DFT results

| formula | space group | theory | atomic volume [Å^3/atom] | lab value |
|---|---|---|---|---|
| strontium zinc oxide | I-4m2 | r2SCAN | 13.2 | SrZnO2 (Pnma): volume = 13.90 Å³/atom (diffraction) |
| PdGe2O6 | Pnnm | HSE06 | 9.6 | - |
| HgCdTe2 | R3m | r2SCAN | 35.3 | - |
| In4ZnPd3 | Im-3m | r2SCAN+rVV10 | 17.5 | - |
| SnIr2Sb4Te | Pnnm | r2SCAN | 25.6 | - |
| Sn3TeS6 | C2 | r2SCAN+rVV10 | 26.1 | - |
| LiIn3Se4 | Pm-3m | r2SCAN | 23.3 | - |
| AuAgBr2 | C2/m | HSEsol | 27.5 | - |
| Bi6Ba5O18 | C2/m | r2SCAN | 16.6 | - |
| SnGaAgSiP4 | Pc | r2SCAN | 21.4 | - |
| V3C8O6 | P-31m | r2SCAN | 10.3 | - |
| LiCo2Si | Fm-3m | r2SCAN | 9.9 | - |
| ordered Cs0.5K0.5SnSb | P3m1 | r2SCAN+rVV10 | 38.3 | - |
| TaVCS2 | Pnma | r2SCAN | 15.6 | - |
| alpha-Bi2O5Se | - | r2SCAN+rVV10 | 15.7 | volume = 15.91 Å³/atom (293 K, diffraction) |
| Nb2LaB6 | Cmmm | r2SCAN | 11.7 | - |